Crystal, Symmetry, Theory, Remark, Result, experiment
chromium diarsenide (CrAs2), No. 194, DFT-HSE06, -, lowest zone-center optical phonon frequency (negative if imaginary) 72.46 cm^-1, -
Sr2ZnO2Br2, No. 12, r²SCAN+D3(BJ)-ATM, -, formation energy per atom -2.50 eV/atom, -
WMoTeS2Se, Pm, r²SCAN+rVV10, -, formation energy per atom -0.72 eV/atom, -
Al4NP2Bi, No. 25, N12, doubtful: it relaxed to a cell whose proportions differ from the given one's by over 8%, volume per atom 19.0 Å3/atom, -
TaVNi2Al2 intermetallic, No. 115, DFT-PBEsol, without LO-TO splitting, highest optical phonon frequency at Γ 368 cm^-1, -
Rb2MgZn2Se4, C2/m, DFT-r2SCAN, -, a 15.75 angstrom; b 4.020 angstrom; lattice constant c 7.934 angstrom; density ρ 4.460 g/cm^3; average nearest-neighbor distance 2.703 angstrom; interaxial angle β in the conventional cell 108.0 degrees, -
lanthanum copper bismuth sulfide (La2CuBiS5), No. 46, DFT-r2SCAN, -, lowest zone-center optical phonon frequency (negative if imaginary) -30.40 cm^-1, -
BiSbAlS4Cl, No. 8, rVV10, -, average electron effective mass 0.34 m₀, -
Cs2ThAu2Te4, C2/m, DFT-PBEsol, doubtful, average electronic part of the relative permittivity 7.605; long-wavelength refractive index n∞ averaged over polarisation directions 2.758, -
PdAlO2, R-3m, SevenNet-0 (machine-learned potential), -, formation energy per atom -2.01 eV/atom, -
ilmenite-type manganese metagermanate, -, DFT-r2SCAN, -, volume per atom 10.4 Å3/atom, MnGeO3 (Pbca): volume = 12.07 Å³/atom (diffraction)
niobium gold carbide (Nb2AuC), No. 194, HISS, -, volume per atom 14.7 Å3/atom, -